With r2SCAN, we obtain for PdAuBi₈ (C222) a volume of 29.3 Å³/atom.
With SevenNet-0 (machine-learned potential), we obtain for ordered Hf₀.₅Ti₀.₅TaN₂ (P2/m) a volume of 10.7 Å³/atom.
Calculations on WC-type niobium(III) nitride (P-6m2) with MACE-MPA-0 (machine-learned potential) yield a volume of 10.9 Å³/atom. Experiment gives it a volume of 10.44 Å³/atom (diffraction).
With PBE+D3(BJ), we obtain for ordered Zn₀.₅Cd₀.₅Se₀.₅Te₀.₅ (Pmm2) (3 + 3 superlattice) a volume of 28.6 Å³/atom.
With SevenNet-l3i5 (machine-learned potential), we obtain for MnNiSeTe (P3m1) (remark: doubtful: it relaxed to a cell whose proportions differ from the given one's by over 8%) a volume of 17.9 Å³/atom.
With PET-OMAD-S (machine-learned potential), we obtain for ordered Mo₀.₅W₀.₅Si₂ (P4/mmm) (1 + 1 superlattice) a volume of 13.3 Å³/atom.
With PET-OMAD-S (machine-learned potential), we obtain for ordered Ga₀.₅Al₀.₅N (Pmn2₁) a volume of 10.9 Å³/atom.
Calculations on LiSc (P4/nmm) (2 + 2 superlattice) with LDA yield a volume of 20.6 Å³/atom.
With PET-OMat-S+D3(BJ) (machine-learned potential), we obtain for ZrSnSe4 (P3m1) a volume of 25.3 Å³/atom.
With LDA, we obtain for ordered Mg₀.₅Zn₀.₅O (P4/mmm) a volume of 9.2 Å³/atom.
With PBEsol, we obtain for Zr₂Ti₂NbWN₆ (P3m1) (2 + 2 superlattice) a volume of 10.4 Å³/atom.
With PBEsol, we obtain for ordered TaMo₀.₅W₀.₅N₂ (P-6m2) (2 + 2 superlattice) a volume of 10.3 Å³/atom.
Calculations on ordered Na₀.₅Li₀.₅AlS₂ (P3m1) (1 + 1 superlattice) with PBE yield a volume of 22.0 Å³/atom.
Calculations on cubic perovskite CsCdBr3 (Pm-3m) with PET-OMAD-S (machine-learned potential) yield a volume of 33.0 Å³/atom. When it is measured, the volume is 30.28 Å³/atom (diffraction).
With PBE, we obtain for CdHg₂Zn₃Se₃S₃ (Cm) (1 + 1 superlattice) a volume of 25.0 Å³/atom.
With GFN1-xTB (tight binding), we obtain for ordered Sn₀.₁₂₅Ge₀.₁₂₅Si₀.₇₅ (P3m1) (1 + 1 superlattice) a volume of 23.3 Å³/atom.